Within DFT (r2SCAN), Cu2Ir3(10-11) in R-3m (d_slab = 6.9 Å) is found to have an average nearest-neighbour interatomic distance of 2.517 angstrom, a vertical distance between the film's topmost and bottommost nuclei of 5.919 angstrom and a smallest interatomic separation of 2.490 angstrom.

Ni3Co2 in I4/mmm was studied in PET-OMat-S (machine-learned potential), where its E_f equals 0.0 eV atom⁻¹.

Within DFT (r2SCAN), an isolated sheet of PtHf2Se4Te2 (remark: doubtful) is found to have a conduction band minimum below the vacuum level of 4.7 eV.

Within PET-OMat-S (machine-learned potential), MgCoAs in Pnma is found to have an E_f of -0.4 eV atom⁻¹.

Within vdW-DF2, RhZrGe(010) in Pnma (d_slab = 4.0 Å) is found to have an E_vac − E_F of 4.3 eV.

CuCs5Sb2(11-20) in R-3m (d_slab = 12.7 Å) was studied in hybrid DFT (HSE06), where its ionization potential equals 2.2 eV.

Vac_{Pb}^0 (site 1 of 2) in SnPb3S4 in Pmn21 (32-site supercell) was studied in hybrid DFT (HSE06), where its calculated widest DOS gap near the Fermi level E_F equals 0.814 eV and its calculated E_gap (HOMO-LUMO) equals 0.814 eV.

Within PET-OMat-S (machine-learned potential), AlGa7P4As4 in R3m is found to have an E_f of -0.4 eV atom⁻¹.

Within PET-OMat-S (machine-learned potential), the (101) surface of MoRh3Zn2 in P4/mmm (5.4 Å film) is found to have an E_surf of 2.0 J/m².

CoRu5(10-10) in R32 (d_slab = 6.6 Å) was studied in DFT-PBEsol (remark: doubtful), where its E_surf equals 3.7 J/m².

AlIn2Si3C3N3 in P31m was studied in MACE-MPA-0+D3(BJ) (machine-learned potential), where its bulk modulus B equals 180 GPa.

Cl_{i}^0 in PdLiKCl6 in P312 (27-atom cell, chemical potentials of the pure elements) was studied in DFT-PBEsol, where its defect formation energy equals 0.7 eV.

Pt4SnS10 in C2/m was studied in HSE06+D3(BJ), where its calculated widest DOS gap near the Fermi level E_F equals 1.621 eV and its calculated E_gap (HOMO-LUMO) equals 1.621 eV.

Ga2Mn2Ge(10-10) in P-3m1 (d_slab = 7.1 Å) was studied in hybrid DFT (HSE06), where its calculated energy gap equals 0.0 eV.

Pb_{Ga} (site 2 of 4) in Ga4In2P5As in P3m1 (with 25% lead) was studied in DFT (r2SCAN) (remark: doubtful: the moment doesn't fit the electron count, so bands are partly filled on this k-mesh), where its total spin magnetic moment of the cell equals 0.714 μ_B and its largest local spin magnetic moment μ_spin equals 0.173 μ_B.

Si_{C} (next to 3 Ni and 6 Ti) in NiTiC in P-62m (sublattice concentration 1/9) was studied in r²SCAN+rVV10 (remark: doubtful: it includes the strain energy of another functional's geometry), where its substitution energy equals 0.5 eV.

Within DFT (r2SCAN), BiAuCa2 in Fm-3m is found to have a volume of 27 Å^3/atom.

Within hybrid DFT (HSE06), Cu substituting for Cd (site 2 of 2) in Cd2Zn3Se5 in R3m (1 in 6) is found to have a calculated widest DOS gap near the Fermi level E_F of 1.571 eV and a calculated E_gap (HOMO-LUMO) of 0.000 eV.

Pd3Ge in Pnma was studied in vdW-DF-cx (remark: doubtful: it includes the strain energy of another functional's geometry), where its E_f equals -0.4 eV atom⁻¹.

Within SevenNet-0+D3(BJ) (machine-learned potential), Zn2AlIn3Si2N8 in C2 is found to have an isotropic shear modulus μ (Hill approximation) of 73.71 GPa, an aggregate Young's modulus Y (VRH) of 193.3 GPa, a highest phonon frequency at q = 0 for the cell used in the calculation of 795.6 1/cm, a ZnAl2SiN4–ZnIn2SiN4 mixing energy (I-42m endmembers as reference) of 16.85 meV/atom, a VRH Poisson's ratio of 0.311 and a polycrystalline longitudinal sound velocity of 6.896 km s⁻¹.

GaAl2B3N6 in P31m was studied in DFT-PBEsol, where its density ρ equals 3.996 g/cm^3, its average nearest-neighbour interatomic distance equals 1.645 angstrom, its cell parameter a equals 4.945 angstrom, its lattice parameter c equals 4.713 angstrom, its mean nearest-neighbour (NN) distance of aluminum for a coordination number of 4 equals 1.824 angstrom and its mean nearest-neighbour (NN) distance of gallium for a coordination number of 4 equals 1.873 angstrom.

TiSi2-type Al2Ru was studied in optB86b-vdW (remark: doubtful: the gap is so narrow that the bands may be crossed or inverted), where its calculated energy gap equals 0.1 eV. Experimentally, it has a band gap of 0.3 eV (polycrystal, 95% dense, Arrhenius fit of resistivity above 500 K).

Within DFT-PBEsol, ZnCdO2(100) in Pna21 (d_slab = 14.7 Å) is found to have an E_surf of 0.9 J/m².

NiCa6Sb2(10-10) in P-62m (d_slab = 14.2 Å) was studied in DFT-PBEsol, where its near-Fermi-level density of states (DOS, window half-width ≈ 0.2 eV) equals 0.575 states/eV per atom.